Within r2SCAN meta-GGA, TbCr4Al8 in I4/mmm (remark: without LO-TO splitting) is found to have a highest zone-center phonon of 392 cm-1.

Within PBEsol+U, CuV2O6 (copper metavanadate) in P-1 (remark: without LO-TO splitting) is found to have a highest zone-center phonon of 968 cm-1.

Within r2SCAN meta-GGA, ScMoO4F in C2/m (remark: without LO-TO splitting) is found to have a highest zone-center phonon of 996 cm-1.

Within r2SCAN+rVV10, Ag2MnAlSe4 in I-4 (remark: without LO-TO splitting) is found to have a highest zone-center phonon of 348 cm-1.

Within r2SCAN+rVV10, Mg4ZnSe5 in R3m (remark: without LO-TO splitting) is found to have a highest zone-center phonon of 339 cm-1.

ZnScCrO4 in Imma was studied in r2SCAN+U (remark: without LO-TO splitting), where its highest zone-center phonon equals 666 cm-1.

Within r2SCAN+rVV10, CuAsO4 in C2/m (remark: without LO-TO splitting) is found to have a highest zone-center phonon of 744 cm-1.

Within r2SCAN+rVV10, ZrW2O8 (zirconium tungstate) in C2/m (remark: without LO-TO splitting) is found to have a highest zone-center phonon of 1014 cm-1. When ZrW2O8 (P213) is measured, the highest zone-centre phonon is 1030 cm⁻¹ (powder, 298 K, Raman).